DFT results

Within vdW-DF-cx, a Sc substitutional on Zr in ZrTeSe<sub>4</sub> in P2/m, No. 10 (substitution level 1/4) is found to have a calculated largest gap near E<sub>F</sub> of 0.790 eV and a calculated energy gap between occupied and unoccupied states of 0.000 eV.

Ag2ZnSiO4 in Pc was studied in GW (G0W0 from PBEsol), where its calculated largest gap near E<sub>F</sub> equals 1.856 eV and its calculated energy gap between occupied and unoccupied states equals 1.856 eV.

A Cu substitutional on Ag in NaAg<sub>3</sub>S<sub>2</sub> in Fd-3m, No. 227 (substitution level 1/12) was studied in r²SCANh, where its calculated largest gap near E<sub>F</sub> equals 1.869 eV and its calculated energy gap between occupied and unoccupied states equals 1.869 eV.

A Hf substitutional on La in orthorhombic LaGaO<sub>3</sub> in Pnma, No. 62 (substitution level 1/8) was studied in TASK, where its calculated largest gap near E<sub>F</sub> equals 4.908 eV and its calculated energy gap between occupied and unoccupied states equals 0.000 eV. In the lab, undoped LaGaO3 (Pnma) shows a band gap of 4.4 eV.

A Cu substitutional on Zn in Ca<sub>2</sub>ZnN<sub>2</sub> in I4/mmm, No. 139 (substitution level 1/5) was studied in PBE0 (remark: doubtful: the k-mesh, or the interpolation on it, may be too coarse), where its calculated largest gap near E<sub>F</sub> equals 1.521 eV. As measured, Ca2ZnN2 (I4/mmm) has an optical gap of 1.6 eV (roughly, an indirect gap, at 300 K, by diffuse reflectance, on a polycrystal).

Gd2Mo3O12 in P-421m was studied in PBEsol, where its calculated largest gap near E<sub>F</sub> equals 3.426 eV and its calculated energy gap between occupied and unoccupied states equals 3.426 eV.

A neutral Al antisite on the In site (site 4 of 4) in ScIn<sub>4</sub>AlN<sub>6</sub> in C2, No. 5 (36-atom host supercell) was studied in BLYP, where its calculated largest gap near E<sub>F</sub> equals 1.213 eV and its calculated energy gap between occupied and unoccupied states equals 1.213 eV.

Within PBEsol, a Na substitutional on Ca (site 2 of 2) in CaBiO<sub>3</sub> in R3, No. 146 (Na doping level: 25%) (remark: doubtful: the moment doesn't fit the electron count, so bands are partly filled on this k-mesh) is found to have a calculated largest gap near E<sub>F</sub> of 1.826 eV and a calculated energy gap between occupied and unoccupied states of 0.000 eV.

A Se substitutional on Br in Cs<sub>2</sub>GeCl<sub>5</sub>Br in I4mm, No. 107 (substitution level 1/4) was studied in HSE06 (remark: doubtful), where its calculated largest gap near E<sub>F</sub> equals 1.560 eV.

A neutral O vacancy defect in Na<sub>2</sub>TlNbO<sub>4</sub> in I-42m, No. 121 (32-atom host supercell) was studied in optB88-vdW, where its calculated largest gap near E<sub>F</sub> equals 1.638 eV and its calculated energy gap between occupied and unoccupied states equals 1.428 eV.

A neutral Te vacancy in K2BeGeTe4 in I-4 (32-atom cell) was studied in HSE06, where its calculated largest gap near E<sub>F</sub> equals 1.550 eV and its calculated energy gap between occupied and unoccupied states equals 1.550 eV.

Within HSE06, Y<sub>2</sub>Sc<sub>3</sub>AlN<sub>6</sub> in C2, No. 5 is found to have a calculated largest gap near E<sub>F</sub> of 1.320 eV and a calculated energy gap between occupied and unoccupied states of 1.320 eV.

Within HSE12s, a neutral H interstitial defect in SnTiF<sub>6</sub> in C2/c, No. 15 (48-atom host supercell) is found to have a calculated largest gap near E<sub>F</sub> of 2.701 eV, a calculated energy gap between occupied and unoccupied states of 0.056 eV, a total magnetic moment per cell of 1 μ_B and a maximum local spin moment of 0.393 μ_B.

Within DD-PBE0, Re substituting for Cd in chalcopyrite CdSnP2 in I-42d (1 in 10) is found to have a calculated largest gap near E<sub>F</sub> of 0.395 eV and a maximum local spin moment of 0.032 μ_B. When undoped CdSnP2 (chalcopyrite, I-42d) is measured, the band gap is 1.17 eV.

A Mg substitutional on Sr in BaSr<sub>2</sub>Sc<sub>2</sub>O<sub>6</sub> in I4/mmm, No. 139 (substitution level 1/6) was studied in HSE06, where its calculated largest gap near E<sub>F</sub> equals 3.449 eV and its calculated energy gap between occupied and unoccupied states equals 3.449 eV.

Within r2SCAN, Ru substituting for Cd in chalcopyrite CdSiAs2 in I-42d (1 in 10) is found to have a calculated largest gap near E<sub>F</sub> of 0.280 eV and a calculated energy gap between occupied and unoccupied states of 0.280 eV. Experimentally, undoped CdSiAs2 (chalcopyrite, I-42d) has a band gap of 1.6 eV (298 K).

Within HSE06, Ge substituting for Bi in BaLaNiBiO6 in Cm (1 in 4) is found to have a calculated largest gap near E<sub>F</sub> of 1.153 eV, a calculated energy gap between occupied and unoccupied states of 0.000 eV, a total magnetic moment per cell of 7 μ_B and a maximum local spin moment of 1.629 μ_B.

rhombohedral KNbO3 in R3m was studied in r²SCANh, where its calculated largest gap near E<sub>F</sub> equals 3.519 eV and its calculated energy gap between occupied and unoccupied states equals 3.519 eV.

Mg<sub>3</sub>BN<sub>3</sub> in P4/mmm, No. 123 was studied in HSE06, where its calculated largest gap near E<sub>F</sub> equals 1.192 eV and its calculated energy gap between occupied and unoccupied states equals 1.192 eV.

O substituting for F in SrCuF4 in I4/mcm (1 in 16) was studied in B1WC, where its calculated largest gap near E<sub>F</sub> equals 2.372 eV, its calculated energy gap between occupied and unoccupied states equals 1.884 eV, its total magnetic moment per cell equals 3 μ_B and its maximum local spin moment equals 0.768 μ_B.

TlHfS<sub>2</sub>F in P2<sub>1</sub>/m, No. 11 was studied in PBEsol, where its calculated largest gap near E<sub>F</sub> equals 1.139 eV and its calculated energy gap between occupied and unoccupied states equals 1.139 eV.

Within r²SCANh, a Cu substitutional on Cd in CdSnGe<sub>2</sub>O<sub>7</sub> in Imma, No. 74 (substitution level 1/4) (remark: doubtful: the cell's symmetry or starting geometry may have kept it from a lower structure) is found to have a calculated largest gap near E<sub>F</sub> of 2.197 eV and a calculated energy gap between occupied and unoccupied states of 2.197 eV.

Within B3LYP, TlCr5S8 in C2/m (remark: not the ground state) is found to have a calculated largest gap near E<sub>F</sub> of 1.945 eV, a calculated energy gap between occupied and unoccupied states of 1.945 eV and a maximum local spin moment of 2.928 μ_B.

A Bi substitutional on Se in SrSe<sub>2</sub> in C2/c, No. 15 (substitution level 1/16) was studied in HSE06, where its calculated largest gap near E<sub>F</sub> equals 1.149 eV and its calculated energy gap between occupied and unoccupied states equals 0.000 eV.

Within HSE06@PBE, a neutral Zr self-interstitial in ordered Hf<sub>0.75</sub>Zr<sub>0.25</sub>O<sub>2</sub> in Pmm2, No. 25 (24-atom host supercell) is found to have a calculated largest gap near E<sub>F</sub> of 3.517 eV and a calculated energy gap between occupied and unoccupied states of 1.641 eV.

Within HSE06, BaO<sub>2</sub> in Cmce, No. 64 is found to have a calculated largest gap near E<sub>F</sub> of 4.433 eV and a calculated energy gap between occupied and unoccupied states of 4.433 eV.

InAl<sub>3</sub>As<sub>3</sub>Sb in C2, No. 5 was studied in DD-RSH-CAM, where its calculated largest gap near E<sub>F</sub> equals 1.341 eV and its calculated energy gap between occupied and unoccupied states equals 1.341 eV.

Hf<sub>3</sub>ZrS<sub>6</sub>Se<sub>2</sub> in Pm, No. 6 was studied in DD-RSH-CAM, where its calculated largest gap near E<sub>F</sub> equals 1.627 eV and its calculated energy gap between occupied and unoccupied states equals 1.627 eV.

A neutral In interstitial in InGa5Al2N8 in C222 (32-atom cell) was studied in PBEsol, where its calculated largest gap near E<sub>F</sub> equals 1.142 eV and its calculated energy gap between occupied and unoccupied states equals 0.000 eV.

Within PBEsol+U, P substituting for O (2-fold site) in alpha-V2O5 in Pmmn (5% P) (remark: doubtful) is found to have a calculated largest gap near E<sub>F</sub> of 0.250 eV. Measurements on undoped V2O5 (Pmmn) find a band gap of 2.23 eV.

Within vdW-DF3-opt2, C substituting for N (next to 6 Sc) in Sc2In2GaN5 in R3m (6.67% C) is found to have a calculated largest gap near E<sub>F</sub> of 0.683 eV and a calculated energy gap between occupied and unoccupied states of 0.000 eV.

Within AM05, Cd substituting for Zn in Zn4SnGeO8 in I-4m2 (1 in 8) is found to have a calculated largest gap near E<sub>F</sub> of 0.753 eV and a calculated energy gap between occupied and unoccupied states of 0.753 eV.